Calculated properties

V2MgS4 in Imm2, at 4 GPa by PBEsol => bulk modulus 109 GPa
Co4IrTa in F-43m, +1.5% (001) biaxial strain by HSE06 => net moment 1.32 μB/atom
silicon(IV) oxide in P6222, [0001] axis strained by +2.4%, remaining dimensions unchanged by evGW@r²SCAN => calculated band gap 9.63 eV; vs experimental value: unstrained SiO2 (phase not stated): band gap 9.0 eV (indirect)
AgNa2KO2 in I4/mmm by PBEsol => density 3.589 g/cm³, mean distance to the nearest neighbour 2.234 Å, lattice constant a 4.732 Å, lattice constant c 9.298 Å, mean distance from the K site to its 14 nearest neighbours 3.231 Å
GaNb4C2P in P-6m2, at 3 GPa by r2SCAN => lattice constant a 3.222 Å, lattice constant c 12.35 Å, density 7.424 g/cm³, mean distance to the nearest neighbour 2.312 Å, shortest distance from C to its first shell of neighbours 2.176 Å, longest distance from C to its first shell of neighbours 2.225 Å
FeMnYGe2 in I-4m2, -0.75% (001) biaxial strain by PBEsol+DMFT => largest lasting moment of a d shell in the paramagnet 2.400 μB, largest instantaneous moment of a d shell 2.856 μB
body-centered cubic columbium by r2SCAN => density of states within about 0.2 eV of the Fermi level 1.472 states/eV per atom, mean Fermi velocity 5.780 10⁵ m/s, Young's modulus (Hill average) 78.45 GPa, elastic constant C11 254.7 GPa, elastic constant C12 137.8 GPa; vs experimental value: Young's modulus 105 GPa (bcc), C11 247.4 GPa (bcc, single crystal, ultrasonic), C12 134 GPa (single crystal, 300 K)
HfCdCu2Se4 in I-42m by HSE06 => lattice constant a 5.881 Å, lattice constant c 11.45 Å, density 6.154 g/cm³, mean distance to the nearest neighbour 2.496 Å, shortest distance from Se to its first shell of neighbours 2.465 Å, longest distance from Se to its first shell of neighbours 2.658 Å
Bi2Ge3O9 in P63/m by HSE06+D3(BJ) => calculated smallest direct gap 4.461 eV
K4Na2PBi in P-6m2, on the lattice of K4Na2AsBi by PBEsol => mean distance to the nearest neighbour 3.287 Å, mean distance from the P site to its 11 nearest neighbours 3.452 Å
rutile (titanium(IV) oxide) by MACE-MPA-0 (machine-learned potential) => highest zone-centre vibration of the computed cell 774.4 cm⁻¹
Zn7CaO12 in Im-3, +1% (001) biaxial strain by SevenNet-0 (machine-learned potential) => energy relative to the unstrained cell 0.504 meV/atom, mean in-plane stress, positive in tension 0.728 GPa
Au3FeTi4 in P4/mmm by PBEsol => volume 15.4 Å³/atom
Mo2PrSi2C in P4/mmm, -2.25% biaxial strain in (001), no Poisson relaxation by PBEsol => density of states within about 0.2 eV of the Fermi level 0.500 states/eV per atom, energy relative to the unstrained cell 26.95 meV/atom, mean in-plane stress, positive in tension -12.71 GPa
Cu2GaAlS4 in I-4 by SevenNet-0+D3(BJ) (machine-learned potential) => volume 18.2 Å³/atom
Al2Se5 in C2/m, at 1.5 GPa by r²SCAN+rVV10 => mean electron mass 0.27 m_e
Sn3Ge12Si in R3m, -0.8% biaxial strain in the (0001) plane by PBEsol => energy relative to the unstrained cell 1.389 meV/atom, mean in-plane stress, positive in tension -1.128 GPa
GaCuBeTe3 in Cc by MACE-MPA-0+D3(BJ) (machine-learned potential) => bulk modulus 59 GPa
SnMnAgTlCl6 in R3, at the lattice parameters of TlAgMnSnBr6 by PBEsol+DMFT => largest lasting moment of a d shell in the paramagnet 4.888 μB, largest instantaneous moment of a d shell 4.899 μB
BiLiBaTe3 in P21/m by PBEsol => volume 33.5 Å³/atom
Ag2Ni3Co in P3m1 by r2SCAN => calculated band gap 0.00 eV
niobium(IV) sulfide in R-3m by GFN1-xTB (tight binding) => density of states within about 0.2 eV of the Fermi level 1.086 states/eV per atom, mean Fermi velocity 1.944 10⁵ m/s
NaCsFrSb in P-3m1 by r2SCAN => bulk modulus 11 GPa
LiCaSeF in P4/nmm by r²SCAN-L => calculated smallest direct gap 3.488 eV